Computed values

When a sheet of ZrSnS2Se2 is calculated with PBE, the calculated energy separation between the highest filled and lowest empty states is 0.000 eV.

When rhombohedral ordered Mg₀.₅Cd₀.₅In₁.₅Al₀.₅O₄ [R3m, #160] is calculated with optB88-vdW, the m_e* is 0.23 mₑ.

We ran PBEsol on a (101̄0)-oriented surface of MgZn2-type ZrRu₂ (8.9 Å slab) and found that its density of electronic states g(E) within roughly 0.2 eV on either side of the Fermi level is 1.417 states/eV per atom.

When H2CoO2 [C2/m] is calculated with B3LYP, the calculated largest energy gap near the Fermi level is 4.036 eV, the calculated energy separation between the highest filled and lowest empty states is 4.036 eV and the maximum spin magnetic moment on a single atom is 2.702 μ_B.

We ran PW91 on tetragonal Mn₂Co₃Ni₃ [P4̄m2, #115] (remark: doubtful: it includes the strain energy of another functional's geometry) and found that its E_f is 0.0 eV/atom.

When a substitutional selenium impurity at the sulfur site in rhombohedral ScS [R3̄m, #166] (+3% (111) epitaxial strain, dopant fraction 1/16) is calculated with PBE, the density of electronic states g(E) within roughly 0.4 eV on either side of the Fermi level is 0.575 states/eV per atom.

We ran PBEsol on a substitutional selenium impurity at the phosphorus site in tetragonal BaIr₂P₂ [I4/mmm, #139] (1 out of 10) and found that its density of electronic states g(E) within roughly 0.4 eV on either side of the Fermi level is 0.416 states/eV per atom.

When a neutral interstitial carbon atom in rhombohedral CaMgGe₂Si₂ [R3m, #160] (24-atom cell, chemical potentials of the pure elements) is calculated with LDA (remark: doubtful: it includes the strain energy of another functional's geometry), the E_f is 1.9 eV.

We ran r²SCAN on a neutral selenium interstitial in trigonal Sn₃SSeTe [P3m1, #156] (24-atom cell, chemical potentials of the pure elements) and found that its E_f is 1.9 eV.

When a neutral aluminum-on-rhodium antisite defect in hexagonal Rh₃Al [P6₃/mmc, #194] (Rh-rich limit, 24-atom supercell) is calculated with LDA (remark: doubtful: it includes the strain energy of another functional's geometry), the E_f is 0.5 eV.

We ran LAK on Si substituting for Mg in hcp Mg [P63/mmc] (6.25% Si) and found that its density of electronic states g(E) within roughly 0.4 eV on either side of the Fermi level is 0.340 states/eV per atom.

Experiment gives SnO (P4/nmm) an optical gap of 4.2 eV (nanostructure, 1 layer, electron energy-loss onset). When a two-dimensional crystal of orthorhombic SnO [Pmn2₁, #31] (number of layers: 4) is calculated with HSE06+D3(BJ)-ATM, the calculated VBM–CBM gap is 2.3 eV.

When In substituting for Cd in alpha-CdSO4 [Pmn21] (1 in 4) is calculated with PBE+D3 (remark: doubtful), the total spin moment per cell is 0.322 μ_B and the maximum spin magnetic moment on a single atom is 0.240 μ_B.

We ran AM05 on Nb4AsP3 [Cm] and found that its density of electronic states g(E) within roughly 0.4 eV on either side of the Fermi level is 0.270 states/eV per atom.

When a substitutional nitrogen impurity at the oxygen site (next to 2 Al, 1 Ga and 1 Zn) in rhombohedral ordered ZnGa₀.₅Al₁.₅O₄ [R3̄m, #166] (1 out of 16) is calculated with LDA (remark: doubtful: it includes the strain energy of another functional's geometry), the substitution energy is 5.2 eV.

We ran PBE0@PBE on the (100) surface of cristobalite-type BAsO4 [I-4] (4.6 Å film) and found that its E_vac − E_CBM is 2.7 eV.

When a neutral vacant arsenic site (site 3 of 5) in monoclinic ordered Ga₀.₈Al₀.₂As [Cm, #8] (30-atom cell, chemical potentials of the pure elements) is calculated with PBE (remark: doubtful: it includes the strain energy of another functional's geometry), the E_f is 3.1 eV.

When the (10-10) surface of In6PN5 [P31m] (10.9 Å film) is calculated with HSE06, the E_vac − E_CBM is 4.3 eV.

As measured, Al (phase not stated) has a density of 2.7 g/cm³ (4.2 K, 99.7% purity). We ran PBE on hcp Al and found that its lattice constant a is 2.840 Å, its c is 4.764 Å, its mass density is 2.693 g/cm3, its average nearest-neighbor distance is 2.840 Å and its average distance from Al to its 12 nearest neighbors is 2.866 Å.

When trigonal Ta₂Nb₂C₃N [P3m1, #156] is calculated with PET-OMat-S (machine-learned potential) (remark: doubtful: the cell and its end members may not have kept one structure), the excess enthalpy over a mechanical mixture of P6̄m2 TaNbN₂ and P6̄m2 TaNbC₂ is -17.39 meV per atom.

When a substitutional chlorine impurity at the selenium site (next to 3 Ta) in hexagonal TaMoSe₄ [P6̄m2, #187] (1 out of 16) is calculated with r²SCAN+D3(BJ), the lattice constant a is 3.365 Å, the c is 12.96 Å, the average of the 3 shortest interatomic distances from the doping site is 2.578 Å and the relative variation of the volume per atom is -0.661 %.

We ran PW91 on a neutral vacant tin site (next to 1 Si and 3 Sn) in rhombohedral ordered Si₀.₅Sn₀.₅ [R3m, #160] (Si-rich limit, 32-atom supercell) (remark: doubtful: it includes the strain energy of another functional's geometry) and found that its E_f is 1.0 eV.

We ran PBEsol on a substitutional tantalum impurity at the tungsten site in trigonal NbWC [P3m1, #156] (1 out of 9) and found that its density of electronic states g(E) within roughly 0.4 eV on either side of the Fermi level is 0.371 states/eV per atom.

When NaLiTi4O8 [F-43m] is calculated with GFN1-xTB (tight binding), the B_0 is 134 GPa.